- AgCuHgGeS4 (space group I-4): r²SCAN (remark: without LO-TO splitting) highest zone-center phonon 366 cm⁻¹
- BaVF7 (space group P2_1/m): r²SCAN (remark: without LO-TO splitting) highest zone-center phonon 659 cm⁻¹
- HgWO4 (space group C2/c): r²SCAN (remark: without LO-TO splitting) highest zone-center phonon 939 cm⁻¹; vs expt.: highest zone-centre phonon = 924 cm⁻¹ (powder, Raman scattering at ambient pressure)
- Lu2Mn2O7 (space group Fd-3m): r2SCAN+U (remark: without LO-TO splitting) highest zone-center phonon 728 cm⁻¹; vs expt.: highest zone-centre phonon = 598 cm⁻¹ (powder, Raman)
- BaAsSe3 (space group P21/c): r2SCAN+rVV10 (remark: without LO-TO splitting) highest zone-center phonon 318 cm⁻¹
- Nb3O5 (space group Cc): PBEsol+U (remark: without LO-TO splitting) highest zone-center phonon 728 cm⁻¹
- GeO2 (space group I-4m2): r²SCAN (remark: without LO-TO splitting) highest zone-center phonon 956 cm⁻¹; vs expt.: GeO2 (rutile, P42/mnm): highest zone-centre phonon = 870 cm⁻¹ (single crystal, B2g, Raman)
- Si2Te (space group Cmcm): r2SCAN+rVV10 (remark: without LO-TO splitting) highest zone-center phonon 495 cm⁻¹
- BaY2NiO5 (space group Immm): r2SCAN+U (remark: without LO-TO splitting) highest zone-center phonon 769 cm⁻¹; vs expt.: highest zone-centre phonon = 759 cm⁻¹ (295 K, infrared reflectivity)
- palmierite-type strontium orthovanadate: r²SCAN (remark: has imaginary modes; without LO-TO splitting) highest zone-center phonon 900 cm⁻¹
- calcium hexafluoroplatinate (space group P-31c): r²SCAN (remark: without LO-TO splitting) highest zone-center phonon 641 cm⁻¹
- Ag2GeS3 (space group Cc): r²SCAN (remark: without LO-TO splitting) highest zone-center phonon 414 cm⁻¹
- PtN2 (space group Pa-3): r²SCAN (remark: without LO-TO splitting) highest zone-center phonon 900 cm⁻¹; vs expt.: highest zone-centre phonon = 891 cm⁻¹ (Raman)
- RaPbSi2O6 (space group Cmcm): r²SCAN (remark: without LO-TO splitting) highest zone-center phonon 1119 cm⁻¹
- NiGa2GeO6 (space group C2/c): r2SCAN+U (remark: without LO-TO splitting) highest zone-center phonon 796 cm⁻¹
- CaCrO4 (space group Cmcm): r²SCAN (remark: without LO-TO splitting) highest zone-center phonon 1009 cm⁻¹